formula  symmetry  case  theory  remark  calculated band gap [eV]  observed
ordered Si0.625Ge0.375  P-43m, cubic  (110) in-plane biaxial strain of -1%  B3LYP  -  1.58  -
ringwoodite (magnesium orthosilicate)  -  under biaxial strain of -3% in the (001) plane, other dimensions fixed  PBEsol  -  5.45  unstrained Mg2SiO4 (forsterite, Pnma): band gap 8.7 eV (300 K, normal-incidence specular reflectance)
SZO (SrZrO3)  P4mm, tetragonal  external pressure of 5 GPa  PBEsol  -  3.43  -
InGa2Al5N8  P-42m, tetragonal  under biaxial strain of -1.5% in the (001) plane, other dimensions fixed  PBE  -  2.54  -
wurtzite boron phosphide  P6_3mc, hexagonal  -  HSE06  -  1.90  BP (adamantine, F-43m): band gap 2.0 eV (300 K)
MgZn2O3  R3  -  PBE  -  1.67  MgZn2O3 (alloy, P63mc): band gap 3.99 eV (film, optical transmission)
ordered W0.5Mo0.5O3  Cmm2, orthorhombic  starting from Cmm2 polymorph 2  RPBE  doubtful: a label or description may not fit the structure that was computed  1.23  -
Ge2BiSb3Te8  Pm  -2.4% biaxial strain in the (001) plane  HSE06@PBE  doubtful: the step to a band edge, which was taken from another method's bands, may not hold here  0.25  -
La2YTi3O9  P-3m1, trigonal  -  LDA  -  0.00  -
half-Heusler MgAuSn  -  +2.4% uniaxial deformation along [110]  PBEsol  -  0.00  -
Co2CuAl3  C2/m  -2.4% biaxial strain in the (001) plane  PBEsol  -  0.00  -
BiSbS3  -  sheet  HSE06  -  1.41  -